At the PET-OMat-S (machine-learned potential) level, the cobalt magnesium germanide Co4Mg3Ge (P4/mmm) (under 10 GPa) shows a cell volume per atom of 12.3 Å^3/atom.
At the GGA-PBEsol level, Cd2Sn2HgTe5 (P-1) (P-1 order with 44% unlike pairs) shows a cell volume per atom of 28.4 Å^3/atom.
At the r²SCAN level, the barium strontium rhodium oxide BaSrRh2O6 (P3m1) shows a cell volume per atom of 14.0 Å^3/atom.
In experiments on C4H3Cl2NS (P21/c) at ambient pressure, the volume is 15.05 Å³/atom (293 K, diffraction). According to HSE06+D3(BJ), C4H3Cl2NS (P2_1/c) (under 6 GPa) has a cell volume per atom of 11.2 Å^3/atom.
According to optB86b-vdW, Y2SiGe (Amm2) has a cell volume per atom of 22.0 Å^3/atom.
According to MACE-MPA-0 (machine-learned potential), Ga4SbAs3 (Cm) (+1.5% uniaxial strain along [001]) has a cell volume per atom of 25.4 Å^3/atom.
According to SevenNet-l3i5 (machine-learned potential), Ti4BC (Imma) (under 4 GPa) has a cell volume per atom of 13.3 Å^3/atom.
At the GGA-PBEsol level, CsNbCl6 (cesium hexachloroniobate(V)) (R-3m) shows a cell volume per atom of 31.3 Å^3/atom.